Crystal; Space group; Functional; Theoretical bandgap [eV]; experimental value
RbBrF6 (rubidium hexafluoridobromate(V)); Fm-3m; PBE0; 6.22; -
B2O3 (diboron trioxide); C2; r2SCAN; 6.23; B2O3 (α, hexagonal, P3121): band gap 9.0 eV
As2Fe4Zr; P4_2/mnm; PBEsol; 0.00; -
Cs2F6TlY; Fm-3m; HSE06; 6.13; -
AgCu2Na3O6; P-1; HSE06; 2.43; -
KMn2VS4; P2; HSE06; 2.08; -
Mg3TeO6 (magnesium orthotellurate); R-3; r²SCAN+rVV10; 4.01; -
IrNiPS3; Pmn2_1; r²SCAN+rVV10; 0.47; -
Cl5Tl2V; P4/mmm; r²SCAN+U; 1.61; -
RuSi4P4; Cc; r2SCAN; 1.32; RuSi4P4 (P1): band gap 1.9 eV (powder, diffuse reflectance)
monoclinic potassium hexabromotellurate(IV); -; HSEsol; 2.89; optical gap 2.17 eV (optical)
bismuthinite (bismuth sulphide); -; DD-RSH-CAM with spin-orbit coupling; 1.49; band gap 1.3 eV (direct)
LuBr3; R-3; DD-r²SCANH with spin-orbit coupling; 6.24; -
ordered Hg0.5Cd0.5Te; Pmn2_1; r²SCAN+rVV10; 0.71; -
Au2O4Sr; I4_1/a; DD-r²SCANH with spin-orbit coupling; 3.37; -
Cl2Fe2O7Pb5; I4/mmm; r²SCAN+U+rVV10; 0.77; -
CdI2-type silicon(IV) sulfide; P-3m1; HSE06; 2.18; -
I2InTl; Amm2; HSE06; 1.96; -
NaHF2 (sodium acid fluoride); R-3m; HSE06; 9.08; -
CsAgF2; I4/mcm; HSE06; 2.84; -
CsB3O5; Fdd2; HSE06; 6.54; CsB3O5 (P212121): optical gap 7.42 eV (absorption edge)
Li2La2Co15; R-3m; PBE; 0.00; -
As2MgO4; P2_1; PBE; 3.82; -
GaI (gallium(I) iodide); Pnma; HSE06; 2.03; -